Calculated properties

Sn3Ge2Si (P3m1), neutral Ge vacancy (next to 1 Ge and 3 Si), 24-atom cell by DFT (PBE) → electronic density of states near the Fermi level (within about 0.4 eV) 0.292 states/eV per atom
tantalum disulfide, 2D sheet by DFT (PBEsol) (remark: doubtful) → electronic density of states near the Fermi level (within about 0.4 eV) 0.599 states/eV per atom
W-Pt compound WPt (#123), (101)-oriented surface, 11.4 Å film by DFT (PBE) → electronic density of states near the Fermi level (within about 0.2 eV) 0.964 states/eV per atom
silicon diselenide (#43) by DFT-LDA → enthalpy of formation -0.4 eV/atom; vs observed: SiSe2 (phase not stated): formation enthalpy -177.6 kJ/mol (single crystal, 298.15 K, fluorine combustion calorimetry)
ordered W0.25Mo0.75O3 (#38), 2D sheet, 1 layer by rev-vdW-DF2 → ⟨d_NN⟩ 1.804 Å, out-of-plane distance between the outermost atoms 6.396 Å, a-axis length 3.767 Å, unit cell dimension b 7.476 Å
Ga3NPAs (#156), Se substituting for P (Se_P), 1 in 4 by AM05 (remark: doubtful: it includes the strain energy of another functional's geometry) → substitutional energy -0.1 eV
ordered In0.75Ga0.25Te0.25Se0.75 (#156), Si substituting for Ga (Si_Ga), 1 in 4 by r2SCAN+rVV10 (remark: doubtful) → total magnetization of the cell 0.333 μB, maximum local spin moment 0.033 μB
silver copper chloride AgCuCl2 (#156), (11-20)-oriented surface, 3.9 Å film by DFT (PBEsol) → ionization potential 5.2 eV
ruthenium nickel silicide Ru2NiSi6 (#71) by DFT (PBE) → enthalpy of formation -0.4 eV/atom
LiNbO3-type zinc metastannate by HSE06 hybrid DFT → calculated band gap 3.0 eV; vs observed: band gap 3.4 eV
iron nickel boride Fe3NiB4 (#44) by DFT-LDA → calculated band gap 0.0 eV
Pd3PtSe4S4 (#2) by DFT (PBEsol) → enthalpy of formation -0.3 eV/atom
Ca-La-Cd compound CaLaCd2 (#225), (110)-oriented surface, 5.4 Å film by PBE+D4 → E_vac − E_F 3.1 eV
Co, (111) film, about 8 Å thick, with Pt for the outermost Co by revPBE → net magnetization 1.0 μ_B/atom
cesium platinum carbide Cs2PtC2 (#164), neutral vacancy on the Cs sublattice (V_Cs), 30-atom cell, from the pure elements by DFT (PBEsol) → defect formation energy 1.8 eV
InGa3N4 (P3m1), C substituting for N (site 3 of 4), 6.25% C by DFT (PBE) → calculated width of the largest electronic gap close to E_F 0.664 eV, calculated highest occupied to lowest unoccupied eigenvalue gap 0.000 eV; vs observed: In0.25Ga0.75N (alloy, wurtzite, P63mc): band gap 2.71 eV (film, spectroscopic ellipsometry)
thorium copper hydride ThCu2H2 (#191), neutral vacancy on the H sublattice (V_H), 30-atom cell by r2SCAN meta-GGA → largest host-atom relaxation distance 0.066 Å
CsRbSnBr2I4 (#8) by DFT (PBE) → ρ 4.092 g cm⁻³, ⟨d_NN⟩ 3.014 Å, a-axis length 14.37 Å, unit cell dimension b 8.354 Å, c lattice constant 8.336 Å, conventional unit-cell parameter β 125.4 °
rock-salt LiCl (Fm-3m), (110) surface, 10.7 Å film by PBE+D3 (remark: doubtful: it includes the strain energy of another functional's geometry) → surface energy per unit area 0.6 J/m^2
PbGeTi2O6 (#107) by DFT (PBE) → static dielectric constant κ 48
(010) ordered Ge0.5Si0.5O2 surface (#14), 6.5 Å film by DFT (PBEsol) → ⟨d_NN⟩ 1.759 Å, z_max − z_min of the slab's atomic positions 6.188 Å, min. internuclear distance 1.705 Å
Ni-Ag-Cu-Sn compound Ni4AgCuSn2 (#166), neutral vacancy on the Cu sublattice (V_Cu), 32-atom cell by DFT (PBEsol) → electronic density of states near the Fermi level (within about 0.4 eV) 0.550 states/eV per atom
ordered In0.5Al0.5Sb (#160) by HSE06@PBE → calculated band gap 1.1 eV
ruthenium zinc silicide Ru2ZnSi (#123), Fe substituting for Ru (Fe_Ru), 25% Fe by DFT (PBEsol) (remark: doubtful: the cell, or its vacuum, may be too small for this result) → mean distance between the dopant and its 13 nearest neighbours 2.646 Å
cadmium zinc chloride Cd2ZnCl6 (#12), 2D sheet, 1 layer by PBE+D3(BJ) → electron affinity (EA) 3.9 eV
ordered Cd0.5Zn0.5O (#8) by r2SCAN meta-GGA → enthalpy of formation -1.4 eV/atom
GaAl7N8 (Cm), neutral N vacancy (site 2 of 8), 32-atom cell by HSE06 hybrid DFT (remark: doubtful) → total magnetization of the cell 0.000 μB, maximum local spin moment 0.000 μB
GaAl4Sb5 (R3m) by DFT (PBEsol) (remark: without LO-TO splitting) → ω_max(Γ) 326 1/cm
tantalum rhodium sulfide TaRhS4, 2D sheet by HSE06 hybrid DFT → calculated band gap 1.1 eV
D03-ordered triiron aluminide, neutral vacancy on the Al sublattice (V_Al), 32-atom cell by DFT (PBE) → mean outward relaxation of the nearest neighbours around the defect -0.208 Å, largest host-atom relaxation distance 0.208 Å
TiNbCN (#123), neutral Ti-on-Nb antisite (Ti_Nb), 32-atom cell by DFT (PBE) → electronic density of states near the Fermi level (within about 0.4 eV) 0.397 states/eV per atom
ordered Zr0.5Ti0.5O2, thin film exposing the (100) face, about 10 Å thick, with Se for the outermost O by HSE06 hybrid DFT → ionization potential 7.7 eV